tetragonal WRh<sub>2</sub>O<sub>6</sub> (P4<sub>2</sub>/mnm), temperature: 300; r²SCAN+U; c-axis lattice thermal conductivity at 300 K from the Boltzmann transport equation with r2SCAN+U: 14.30 W/mK
tetragonal Sc<sub>4</sub>BC<sub>4</sub> (I4/mmm), spin-orbit: if heavy; anisotropic Eliashberg theory in r²SCAN; anisotropic Eliashberg Tc with the r2SCAN functional (incl. SOC correction, if any): 0.0 K
tetragonal manganese aluminate (P4<sub>1</sub>22); r²SCAN+U; calculated energy gap: 3.19 eV
orthorhombic BaGe<sub>2</sub>PN<sub>5</sub> (P2<sub>1</sub>2<sub>1</sub>2<sub>1</sub>), wavelength: 248, thickness: 2000, diameter: 50, bias: 3, gap: HSE06, bands: semilocal; AMSET (on r²SCAN's bands); μ<sub>n</sub> (photodiode): 92.1 cm² V⁻¹ s⁻¹; μ<sub>h</sub> (photodiode): 10.3 cm² V⁻¹ s⁻¹
MgRhBi (Pnma); Meep, on r²SCAN+rVV10; image contrast of the mask's dense lines: 93.8 %; mask ΔBF between two pitches: 7.9 nm
Cs3(P2O2F10)(PF6) (P-1), temperature: 300; PET-MAD, anharmonic (SCPH), static frequency at 300 K, on a structure that the potential relaxed and DFT didn't; lowest static optical phonon frequency at Γ (SCPH, ML potential, 300 K): 8 cm⁻¹
monoclinic AlZrMg<sub>2</sub>B<sub>8</sub> (Pm); r²SCAN; theoretical density: 3.71 g/cm³; ΔE vs. competing phases: 42 meV/atom; cohesive energy per atom: 5.55 eV/atom; density of states at the Fermi energy: 0.11 per eV per atom
NaPb2IO6 (Fm-3m); r²SCAN; formation energy: -1.04 eV/atom
rhombohedral Mg<sub>3</sub>YAs<sub>3</sub> (R-3); TASK; calculated energy difference ΔE<sub>g</sub> between the smallest direct and fundamental band gaps in TASK: 0.66 eV
monoclinic Os<sub>3</sub>P<sub>3</sub>Te<sub>2</sub>Se (P2<sub>1</sub>/c); r²SCAN+rVV10; volume: 18.1 Å³/atom
tetragonal Fe<sub>2</sub>BaSb<sub>2</sub>(102) surface (I4/mmm); r²SCAN; work function φ: 4.11 eV
NiAs-type vanadium monotelluride (P6<sub>3</sub>/mmc), temperature: 300; r²SCAN; four-phonon contribution to the total scattering rate of heat-carrying phonons at 300 K (BTE, r2SCAN): 8.3 %; κ-weighted median phonon MFP (r2SCAN, BTE, 300 K): 33.2 nm; increase in κ<sub>L</sub> from natural abundance to isotopically pure at 300 K in r2SCAN: 5.4 %
zinc-blende gallium nitride; r²SCAN; volume: 11.4 Å³/atom; vs expt.: GaN (P63mc): volume 11.52 Å³/atom (diffraction)
rhombohedral aluminum monotelluride (R3m); r²SCAN+rVV10; rigidity modulus: 16 GPa; Young's modulus: 40 GPa
monoclinic silicon phosphide(10-1) surface (Pm); r²SCAN; surface energy per unit area: 0.67 J/m²
tetragonal AlScY<sub>2</sub>O(110) surface (P4/mmm); r²SCAN; work function φ: 2.74 eV